DFT results

The (11-20) surface of CoPt2Pd (R-3m) (5.4 Å film) was studied in DFT-HSE06, where its theoretical bandgap energy equals 0.0 eV.
Measurements on PbO (P4/nmm) find a band gap of 1.9 eV (tetragonal alpha-PbO, optical measurement). Within r²SCAN+D3(BJ), lead monoxide (P4/nmm, tetragonal) is found to have a theoretical bandgap energy of 1.6 eV.
Within DFT-PBEsol, Hf2Ni4ZnGa (P-3m1, trigonal) is found to have a theoretical bandgap energy of 0.0 eV.
HgGaSbTe(11-20) (R3m, rhombohedral) (11.1 Å thin film) was studied in DFT-r2SCAN, where its theoretical bandgap energy equals 0.9 eV.
TaW(311) (Fd-3m, cubic) (5.8 Å thin film) was studied in r²SCAN+rVV10, where its theoretical bandgap energy equals 0.0 eV.
Ba2InO3Cl(100) (P4/nmm, tetragonal) (8.4 Å thin film) was studied in HISS, where its theoretical bandgap energy equals 3.4 eV.
Within DFT-HSE06, Ca3CrN3 (Cmcm, orthorhombic) (remark: doubtful) is found to have a theoretical bandgap energy of 1.2 eV.
Within DFT (LDA), TaIrO4(100) (C2/m, monoclinic) (17.8 Å thin film) is found to have a theoretical bandgap energy of 0.6 eV.
ZnCd4Se2Te3 (Cm, monoclinic) was studied in DFT-HSE06, where its theoretical bandgap energy equals 1.2 eV.
Within HISS, Al2SiTe(110) (I-42d, tetragonal) (14.7 Å thin film) is found to have a theoretical bandgap energy of 1.3 eV.
Within DFT-HSE06, Hf5NbPd4Al6 (Amm2, orthorhombic) is found to have a theoretical bandgap energy of 0.0 eV.
CoRu2PtNi3 (Imm2, orthorhombic) was studied in HISS, where its theoretical bandgap energy equals 0.0 eV.
Within DFT-r2SCAN, V2Sn3Te10 (C2/m, monoclinic) is found to have a theoretical bandgap energy of 0.0 eV.
Within DFT-HSE06, La2WN4 (Fddd, orthorhombic) is found to have a theoretical bandgap energy of 2.4 eV.
Within MS-B86bl, Ca2RuGa3(10-10) (P63/mmc, hexagonal) (14.2 Å thin film) is found to have a theoretical bandgap energy of 0.0 eV.
Within HISS, Li2CaAg2As2(10-11) (R-3m, rhombohedral) (3.7 Å thin film) (remark: doubtful) is found to have a theoretical bandgap energy of 0.4 eV.